{"compound": "Ta₅C₃", "space_group": "P6₃/mcm", "method": "DFT (r2SCAN)", "formation energy [eV per atom]": 0.1}
{"compound": "ZnHg₂Te₃", "space_group": "C2", "method": "PBE+D3(BJ)", "remark": "doubtful: the gap is so narrow that the bands may be inverted", "electron effective mass [electron masses]": 0.23}
{"compound": "SnAgPtMn", "space_group": "F-43m", "system": "with the lattice vectors of MnPtAgGe", "method": "r2SCAN+rVV10", "magnetic moment [μB per atom]": 1.0}
{"compound": "PtRb₂Si₂", "space_group": "P-3m1", "method": "DFT (r2SCAN)", "remark": "doubtful: the gap is so narrow that the bands may be inverted", "hole mass (harmonic mean over directions) [m_e]": 0.335}
{"compound": "TaWMo2P4", "space_group": "Cm", "system": "+2% biaxial strain in the (100) plane", "method": "SevenNet-0 (machine-learned potential)", "energy relative to the unstrained cell [meV/atom]": 11.68, "mean in-plane stress, positive in tension [GPa]": 5.960}
{"compound": "Al₄Ag", "space_group": "P-6m2", "system": "biaxial ε_∥ = +1%, (11-20) plane", "method": "DFT-PBEsol", "volume [Å³ per atom]": 16}
{"compound": "Ga₂Te₂ClI", "system": "two-dimensional (2D) nanosheet, biaxially strained in plane by +0.75%", "method": "PW91", "theoretical band gap [eV]": 1.7}
{"compound": "ZnCdMg₆Se₈", "space_group": "Cmmm", "method": "MACE-MPA-0 (machine-learned potential)", "shear modulus (Hill average) [GPa]": 37.99, "Young's modulus (Hill average) [GPa]": 94.71, "Poisson's ratio (Hill average)": 0.246, "longitudinal speed of sound in a polycrystal [km/s]": 4.895, "transverse speed of sound in a polycrystal [km/s]": 2.839, "elastic Debye temperature [K]": 339.8}
{"compound": "Cu2ScAlO4", "space_group": "P-1", "system": "on the lattice of Cu2InAlO4", "method": "DFT-PBE", "elastic Debye temperature [K]": 515.6}
{"compound": "ScGaO3", "space_group": "C2/m", "method": "SevenNet-0+D3(BJ) (machine-learned potential)", "lowest optical phonon at the zone centre (negative if imaginary) [cm⁻¹]": 87.85}
{"compound": "Nb₅HfN₆", "space_group": "C2/m", "system": "+1.5% axial strain along [100] at fixed cross-section", "method": "SevenNet-0 (machine-learned potential)", "energy relative to the unstrained cell [meV/atom]": 3.049, "uniaxial stress, positive in tension [GPa]": 5.759}
{"compound": "CrWP₂I₂", "space_group": "P-6m2", "method": "rev-vdW-DF2", "volume [Å³ per atom]": 20}
{"compound": "Nb5As6", "space_group": "P63/mcm", "method": "PET-OMat-S (machine-learned potential)", "volume [Å³ per atom]": 19}
{"compound": "MnGeS₂", "space_group": "C2/m", "method": "TPSS", "theoretical band gap [eV]": 0.3}
{"compound": "hcp Mg", "space_group": "P6₃/mmc", "system": "biaxial ε_∥ = +3%, (10-10) plane", "method": "DFT (LDA)", "theoretical band gap [eV]": 0.0, "expt.": "unstrained Mg (P63/mmc): band gap = 0 eV (a metal, no gap)"}
{"compound": "Ru₉Mo", "space_group": "P-6m2", "system": "biaxial ε_∥ = -1.5%, (0001) plane", "method": "DFT (r2SCAN)", "strain normal to the (0001) plane [%]": 0.873}
{"compound": "RuO₂", "space_group": "Pa-3", "method": "DFT-PBE", "density of states within about 0.4 eV of the Fermi level [states/eV per atom]": 0.539}
{"compound": "HfTiCrN₃", "space_group": "P3m1", "method": "SevenNet-l3i5 (machine-learned potential)", "volume [Å³ per atom]": 10}
{"compound": "AgKCl₂", "space_group": "P4/mmm", "method": "vdW-DF", "theoretical band gap [eV]": 1.8}
{"compound": "η-carbide Co₃W₃C", "method": "DFT-PBE", "magnetic moment [μB per atom]": 0.5}
{"compound": "Sn₃N₄", "space_group": "P6₃/m", "system": "at 20 GPa, initial structure P63", "method": "MACE-MPA-0 (machine-learned potential)", "volume [Å³ per atom]": 13}
{"compound": "ZnAl2O4 spinel", "space_group": "Fd-3m", "system": "-2.4% biaxial strain in the (001) plane", "method": "DFT (LDA)", "hole mass (harmonic mean over directions) [m_e]": 1.125}
{"compound": "Ge₄SSe₃", "space_group": "Cm", "method": "DFT (LDA)", "remark": "doubtful: the k-points may have missed a band edge, or a crossing of bands", "hole mass (harmonic mean over directions) [m_e]": 1.680}
{"compound": "InAlGa2N3P", "space_group": "Pm", "system": "-2% biaxial strain in the (001) plane", "method": "r2SCAN+rVV10", "theoretical band gap [eV]": 0.0}
{"compound": "In₂BAlN₄", "space_group": "Pm", "method": "DFT (LDA)", "hole mass (harmonic mean over directions) [m_e]": 0.426}
{"compound": "P", "system": "sheet", "method": "PET-OMat-S (machine-learned potential)", "remark": "without LO-TO splitting", "highest zone-center phonon [cm⁻¹]": 461}
{"compound": "HfSSe", "space_group": "P3m1", "method": "PBE+D3(BJ)", "elastic constant C33 [GPa]": 44.71, "elastic constant C44 [GPa]": 12.77}
{"compound": "BiSbSe2Te", "system": "sheet, -1% biaxial strain in its plane", "method": "DFT-PBEsol", "remark": "without LO-TO splitting", "highest zone-center phonon [cm⁻¹]": 194}
{"compound": "Ge₃Si₃N₈", "space_group": "C2", "system": "+2.4% [100] uniaxial strain", "method": "HSE06@PBE", "theoretical band gap [eV]": 4.1}
{"compound": "MoIn₆O₁₂", "space_group": "R-3", "method": "SCAN", "volume [Å³ per atom]": 12}
{"compound": "In₄SbAs₃", "space_group": "P-43m", "method": "PET-MAD-S 1.6+D3(BJ) (machine-learned potential)", "shear modulus (Hill average) [GPa]": 22.47, "Young's modulus (Hill average) [GPa]": 59.14, "elastic constant C11 [GPa]": 72.28, "elastic constant C12 [GPa]": 44.14, "elastic constant C44 [GPa]": 30.75, "Poisson's ratio (Hill average)": 0.316}
{"compound": "CrVS4", "space_group": "P2/m", "method": "PBE+D3(BJ)", "volume [Å³ per atom]": 16}